compound & space group & system & theory & calculated band gap [eV] & measured \\
\hline
Sr2Mg6Zn3(10-10) surface & P-62m, #189 & 14.7 Å film & r²SCAN & 0.0 & - \\
Fr4RbBr5(001) surface & Immm, #71 & 12.8 Å film & HSE06 & 4.5 & - \\
CuGaSn & R-3m, #166 & - & HSE06 & 0.0 & - \\
Mo4Te5Se2S & - & sheet & sX-LDA & 1.4 & - \\
TiNiSi-type TiPtGe(010) surface & - & 5.8 Å film & PBEsol & 0.0 & - \\
InTeS2 & R-3m, #166 & - & r2SCAN+D3(BJ) & 0.0 & - \\
Ga3SiCPN2 & Pm, #6 & - & WC & 0.5 & - \\
CsLiCu2Br4(001) surface & I222, #23 & 13.5 Å film & HISS+SOC & 4.5 & - \\
MgZr2 & - & (10-11) film, about 14 Å thick, with Cd for the outermost Mg & r²SCAN & 0.0 & - \\
V2NAs & P63/mmc & - & r2SCAN-L & 0.0 & - \\
HfCoSi3(010) surface & Cmmm, #65 & 10.2 Å film & HSE06 & 0.0 & - \\
Sr2RhZn(11-20) surface & R3m, #160 & 8.6 Å film & HSE12s & 0.0 & - \\
lead(II) telluride(11-20) surface & P63/mmc, #194 & 9.0 Å film & HISS & 1.2 & bulk PbTe (phase not stated): band gap = 0.31 eV (300 K, at L point) \\
Ta2Pd3(110) surface & I4/mmm, #139 & 4.0 Å film & r2SCAN+SOC & 0.0 & - \\
Mo3CoNi2Si3(100) surface & Imm2, #44 & 7.4 Å film & PBEsol & 0.0 & - \\
Cs2HgSnTe4 & I-42m, #121 & - & HSE06 & 1.5 & - \\
CeCo2Ge2(100) surface & I4/mmm, #139 & 4.0 Å film & rMS-RPBEl & 0.2 & - \\
Zr2NbRh(110) surface & P4/mmm, #123 & 9.3 Å film & PBEsol & 0.0 & - \\
LiIn2Se3I & P1 & - & HSE06 & 2.2 & - \\
Fe5Ga & C2/m & - & HISS & 0.0 & - \\
4H hexagonal elemental silver(11-20) surface & - & 5.7 Å film & HSE06 & 0.0 & bulk Ag (Fm-3m): band gap = 0 eV (a metal, no gap) \\
TaCo4Ga3 & I4/mmm & - & HSE06 & 0.0 & - \\
Rb2Cu2ZrS4(010) surface & C2/m, #12 & 7.6 Å film & r²SCAN & 1.8 & - \\
CsAuSe2S(001) surface & C2/c, #15 & 7.0 Å film & HSE06 & 2.6 & - \\
PtPd4(110) surface & I4/m, #87 & 13.0 Å film & MS-PBEl & 0.0 & - \\
Ta4MoCr & P4/mmm & - & HSE06 & 0.0 & - \\
AuCu8(100) surface & I4/mmm, #139 & 11.6 Å film & r2SCAN+SOC & 0.0 & - \\
SrLaCuSe3(010) surface & P21/m, #11 & 4.1 Å film & HISS+SOC & 3.2 & - \\
InAlAs2(11-20) surface & P3m1, #156 & 8.3 Å film & HSE06 & 2.1 & - \\
AuAgIn & - & (001)-oriented film, about 9 Å thick, with Sn for the outermost Au & r²SCAN & 0.0 & - \\
trihafnium tetranitride & Pnma, #62 & - & HSE06 & 1.9 & Hf3N4 (I-43d): band gap = 1.8 eV (at an unstated temperature, by x-ray absorption and emission) \\
Hg3Zn2Te5 & C2 & (100) surface, 10.0 Å film & HSE06 & 2.0 & - \\